Crystal & Symmetry & Method & Remark & Result & experimental value \\
\hline
HfAuGa & F-43m & HSE06 & - & calculated direct gap E_g^dir 1.31 eV & - \\
Bi2CdSe4 & R-3m & HSE06 & - & calculated direct gap E_g^dir 0.97 eV & - \\
LaReO₂N₂ & C2/c, no. 15 & HSE06 & - & calculated direct gap E_g^dir 3.02 eV; calculated E_g (with SOC) 2.83 eV; density 7.37 g/cm^3; E_compound − E_competing phases 178 meV per atom & - \\
Be₂CrF₇ & P6₃/mmc, no. 194 & r2SCAN+U & - & calculated direct gap E_g^dir 4.12 eV & - \\
Tl₂Cd₂Hf₃S₉ & C2/m, no. 12 & HSE06 & - & calculated direct gap E_g^dir 1.55 eV & - \\
GeAs₂O₄F₂ & P-1, no. 2 & PBE & - & calculated direct gap E_g^dir 4.47 eV & - \\
CaCO3 & R32 & HSE06 & - & calculated direct gap E_g^dir 7.48 eV & - \\
Rb2KAu3P2 & R-3m & HSE06 & - & calculated direct gap E_g^dir 1.83 eV & - \\
ZrH₂Si₂O₅ & C2, no. 5 & r2SCAN+rVV10 & - & calculated direct gap E_g^dir 5.76 eV & - \\
ZnMnO₂ & Pna2₁, no. 33 & r2SCAN+U & - & calculated direct gap E_g^dir 1.21 eV & - \\
RbNaTiO3 & C2/c & HSE06 & - & calculated direct gap E_g^dir 5.39 eV & - \\
cubic Ba₂CaWO₆ & - & HSE06 & - & calculated direct gap E_g^dir 4.37 eV; calculated E_g (with SOC) 4.30 eV; density 6.67 g/cm^3; E_compound − E_competing phases -62 meV per atom & Ba2CaWO6 (I4/m): band gap = 3.6 eV (powder, diffuse reflectance) \\
Ca₂PbS₃ & P-3m1, no. 164 & HSE06 & - & calculated direct gap E_g^dir 2.81 eV & - \\
LiCrGeO₄ & P-4m2, no. 115 & HSE06 & - & calculated direct gap E_g^dir 4.37 eV; density 4.72 g/cm^3 & LiCrGeO4 (spinel, Fd-3m): density = 4.72 g/cm³ (X-ray density) \\
TlSmTe2 & R-3m & HSE06 & 4f levels left out & calculated direct gap E_g^dir 1.82 eV & - \\
CsMo₃O₈ & P-3m1, no. 164 & HSE06 & - & calculated direct gap E_g^dir 2.03 eV & - \\